Computed values

Crystal, Space group, Method, Remark, E_form [eV per atom], observed
Rb2CO3, P21/c, BEEF-vdW, -, -1.78, formation enthalpy = -1136 kJ/mol (298 K)
ZnS2, Pa-3, DFT-HSE06, -, -0.48, -
silver tungsten oxide (Ag2WO4), "Pnn2, orthorhombic", "r2SCAN+rVV10, corrected for spin-orbit coupling", -, -1.42, Ag2WO4 (phase not stated): formation enthalpy = -221.2 kcal/mol (298 K)
La5Ge3, P63/mcm, PBE+D3, -, -0.71, -
dimanganese trioxide (Mn2O3), "Pbca, orthorhombic", revPBE+D3, D3 may have made this false, -1.58, formation enthalpy = -958 kJ/mol (orthorhombic)
A15 Mo3Ga, -, DFT-PBEsol, -, -0.20, "formation enthalpy = -66.4 kJ/mol (powder, high-temperature direct synthesis calorimetry)"
β-Ga2O3, C2/m, revPBE, -, -1.67, "formation enthalpy = -1089.1 kJ/mol (β, monoclinic)"
B2 nickel monoaluminide, -, revPBE, -, -0.64, formation enthalpy = -121 kJ/mol
Li2GeO3, Cmc21, HSEsol, -, -2.09, -
D8₈ Mn5Si3, -, BLYP, -, -0.13, formation enthalpy = -200.9 kJ/mol (298 K)
A15 Nb3Pb, "Pm-3n, cubic", LAK, -, 0.08, formation enthalpy = -41.6 kJ/mol (high-temperature direct synthesis calorimetry)
ZrGeTe4, "Cmc2_1, orthorhombic", rev-vdW-DF2, -, -0.52, -
thallium selenide iodide (Tl6SeI4), "P4/mnc, tetragonal", revPBE, it relaxed far from the starting structure, -0.64, "formation enthalpy = -609.7 kJ/mol (298 K, EMF)"
Tl2SnS3, "C2/m, monoclinic", PBE+D3, D3 may have made this false, -0.42, -
B20 chromium monosilicide, -, MS2, -, -0.10, formation enthalpy = -15 kcal/mol (298 K)
CrP4, C2/c, DFT-r2SCAN, -, -0.31, -